When orthorhombic In2PAs [Ima2] is calculated with PET-OMAD-S (machine-learned potential), the atomic volume is 26.8 Å3/atom.
When beta-tin (under uniaxial strain of -2.4% in the [110] direction) is calculated with PBEsol (remark: without LO-TO splitting), the highest-frequency Γ mode without LO–TO splitting is 137 1/cm. In experiments on Sn (β-Sn, I41/amd), the highest zone-centre phonon is 126.6 cm⁻¹ (Γ5 mode, zero-pressure value of fit to pressure data, Raman spectroscopy).
When orthorhombic tridymite (silica) [C222_1] (uniaxial strain ∥ [100]: +1.6%, transverse dimensions constant) is calculated with PBE, the ⟨d_NN⟩ is 1.620 Å, the shortest O–neighbor distance in the first coordination shell is 1.614 Å and the distance from O to its farthest first-shell neighbor is 1.626 Å.
When hexagonal Au2Sn [P6_3/mmc] is calculated with WC, the N(E) within ~0.2 eV of E_F is 0.348 states/eV per atom.
When rhombohedral InBN2 [R3m] is calculated with PET-OMat-S (machine-learned potential), the single-crystal elastic constant C11 is -212.0 GPa, the single-crystal elastic constant C12 is 532.2 GPa, the single-crystal elastic constant C13 is 103.6 GPa, the single-crystal elastic constant C33 is 490.1 GPa and the single-crystal elastic constant C44 is 43.22 GPa.
We ran PBE on LiBiO3 [R-3c] and found that its average electron effective mass is 0.54 m_e.
We ran HSE06@PBE on orthorhombic W3MoS8 [Pmm2] (under biaxial strain of +1.6% in the (010) plane, other dimensions fixed) and found that its calculated band gap is 1.28 eV. Experiment gives Mo0.25W0.75S2 (alloy, P63/mmc) a band gap of 2.27 eV (1 layer, 300 K, scanning tunnelling spectroscopy).
When hexagonal SrScCu10 [P6/mmm] (under uniaxial strain of -3% in the [0001] direction) is calculated with PBE, the mean ε_trans is 0.994 %.
When orthorhombic Ba2AuSbS4 [Pmmm] is calculated with PET-OMAD-S (machine-learned potential), the frequency of the lowest Γ-point optical mode (negative values denote imaginary frequencies) is -90.88 1/cm.
When AlGe2TaO6 [Fm-3m] is calculated with MACE-MPA-0 (machine-learned potential) (remark: without LO-TO splitting), the highest-frequency Γ mode without LO–TO splitting is 863 1/cm.
When monoclinic CoNiGeSi [P2_1] is calculated with PBEsol, the enthalpy of formation is -0.43 eV atom⁻¹.
When spinel cadmium gallate [Fd-3m] is calculated with r²SCAN, the atomic volume is 11.4 Å3/atom.